CsCl-type HfCo / GGA-PBEsol (remark: not the ground state) / mean Fermi speed: 3.657 10⁵ m/s / spin polarisation of the electronic states near the Fermi level: -10.58 %
WTi$_3$S$_3$Se$_5$ (space group Pm), on the lattice of WMo3S3Se5 / vdW-DF / DOS near E$_F$ (about ±0.4 eV): 0.454 states/eV per atom
PtPd$_5$Ge$_2$Si (space group Pm), -2% uniaxial strain along [100] / GGA-PBE / theoretical energy band gap: 0.00 eV
ordered Cd$_{0.875}$Zn$_{0.125}$Se (space group P3m1), +1.2% shear strain between [11-20] and [0001] / GGA-PBEsol / harmonic average of the effective mass of holes over crystal directions: 0.171 m0 / strain energy E$_s$: 0.168 meV/atom / tangential stress: 0.160 GPa
LuTaO$_4$ (space group Cmmm) / MACE-MPA-0 (machine-learned potential) / formation energy from the elements: -3.39 eV atom⁻¹
ZrGeSi (space group Fdd2), at 1.5 GPa / LDA / DOS near E$_F$ (about ±0.2 eV): 0.329 states/eV per atom
TaNbC2 (space group P-6m2), at 5 GPa / GGA-PBE / relative volume change: -1.948 %
demicheleite-(Br) (BiSBr) (space group Pnma), -3% biaxial strain in the (100) plane / PBE+D3(BJ) / atomic volume: 25.9 Å3/atom [observed: unstrained BiSBr (Pnma): volume 26.00 Å³/atom (diffraction)]
GaBN$_2$ (space group P3m1), -0.8% biaxial strain in the (0001) plane / r²SCAN / unit-cell edge length a: 2.863 angstrom / lattice constant c: 14.41 angstrom / density: 5.289 g/cm3 / mean nearest-neighbor separation: 1.664 angstrom / shortest bond length from B to its first coordination sphere: 1.501 angstrom / longest B–neighbour distance in the first coordination sphere: 1.535 angstrom
TaNb2WP4 (space group R3m) / PET-OMAD-S (machine-learned potential) / C$_{44}$: 108.0 GPa
KCaBr$_2$I (space group Pmma) / GGA-PBE / lowest zone-centre optic mode frequency (negative when imaginary): -43.27 cm-1
SiO2 (space group P6322) / SevenNet-0+D3(BJ) (machine-learned potential) / lowest zone-centre optic mode frequency (negative when imaginary): -26.98 cm-1